DFT results

| Crystal | Symmetry | System | measured | Functional | Remark | Bulk elastic modulus [GPa] |
|---|---|---|---|---|---|---|
| TiNb3N2 | Imm2 | - | - | PET-OMat-S (machine-learned potential) | - | 190 |
| TiTaSiGe | Pmm2 | - | - | PET-OMAD-S (machine-learned potential) | - | 150 |
| Pb2ZrTiO6 | Pmm2 | started as Pmm2 | PbZr0.5Ti0.5O3 (alloy): bulk modulus 76 GPa (ceramic, sample possibly porous) | PBEsol+U | doubtful: the cell is unstable against strain in DFT | 112 |
| K2LaLuS4 | C2/m | - | - | MACE-MPA-0 (machine-learned potential) | - | 39 |
| K4PbP2 | R-3m | - | - | PET-OMat-S (machine-learned potential) | - | 14 |
| NiPd3Ge4 | Pm | - | - | MACE-MPA-0 (machine-learned potential) | - | 115 |
| KSnPBr2 | P-6m2 | - | - | r²SCAN | - | 31 |
| In2NP | P-4m2 | - | - | PBEsol | - | 91 |
| Hf2Mo5N7 | C2/m | - | - | PBE | - | 236 |
| Ti6CN5 | P-3m1 | - | - | PET-MAD-S 1.6 (machine-learned potential) | - | 252 |
| InAlSb2 | P3m1 | - | - | PBEsol | - | 48 |
| antifluorite Cu2S | - | - | - | PBEsol | doubtful | 113 |
| Pb2HfTiO6 | R3m | - | - | PBEsol | - | 143 |
| Mg7ZnSe8 | Cmmm | - | - | MACE-MPA-0 (machine-learned potential) | - | 63 |
| TaSi | Cmmm | - | - | PET-MAD-S 1.6 (machine-learned potential) | - | 168 |
| Cs2RbGaF6 | Fm-3m | - | - | PET-OMAD-S (machine-learned potential) | - | 37 |
| rocksalt InN | Fm-3m | - | bulk modulus 170 GPa | PBEsol | - | 179 |
| TiMoS4 | P-6m2 | - | - | GFN1-xTB (tight binding) | doubtful: it relaxed to a cell whose proportions differ from the given one's by over 8% | 55 |
| LiAlSn2O6 | R3 | - | - | rigid-ion Morse (force field) | - | 170 |
| HfGeO4 | Pmn21 | - | HfGeO4 (I41/a): bulk modulus 242 GPa | MACE-MPA-0 (machine-learned potential) | - | 119 |
| lonsdaleite-type Sn | - | - | Sn (I41/amd): bulk modulus 52.9 GPa | LDA | - | 46 |
| TaVMoO8 | P1 | ordered, space group P1, 100% unlike pairs | - | PET-OMat-S (machine-learned potential) | - | 98 |
| FeNiO2 | P4/mmm | - | - | MACE-MPA-0 (machine-learned potential) | - | 197 |
| W3MoSe8 | P-6m2 | - | - | r2SCAN+rVV10 | - | 51 |